DFT results

formula; symmetry; case; functional; remark; result; experimental value
CdSnZn2Te4; I-4, no. 82; -; PBEsol; doubtful: the gap is so narrow that the bands may be inverted; mean electron mass 0.23 m_e; -
KNaBi2Ti4O12; Amm2; -; r2SCAN; doubtful; mean electron mass 0.99 m_e; -
AuGaSeTe; P-6m2; -; r2SCAN+D3(BJ); -; volume 28.2 Å³/atom; -
Sr3GeH2; Cmcm, no. 63; at the lattice parameters of Sr3PbH2; HSE06; -; "mean distance to the nearest neighbour 2.622 Å; mean distance from the Ge site to its 8 nearest neighbours 3.567 Å"; -
TaTiPtSe6; Cm, no. 8; under 0.5 GPa pressure; r2SCAN+rVV10; -; density of states within about 0.2 eV of the Fermi level 0.513 states/eV per atom; -
Nb2MoReSe8; P3m1, no. 156; (0001) biaxial strain, ε = -1%; r2SCAN; -; density of states within about 0.4 eV of the Fermi level 0.514 states/eV per atom; -
MnFePt2Ni4; P-4m2; -; r2SCAN; -; energy of formation -0.26 eV/atom; -
urea (CH4N2O); P-42_1m, no. 113; under 6 GPa pressure; HSE06+D3; -; "lattice constant a 5.082 Å; lattice constant c 4.562 Å; density 1.693 g/cm³; mean distance to the nearest neighbour 1.075 Å; shortest distance from O to its first shell of neighbours 1.271 Å; longest distance from O to its first shell of neighbours 1.271 Å"; CH4N2O (P-421m) at ambient pressure: a = 5.576, c = 4.692 Å (100 K, diffraction)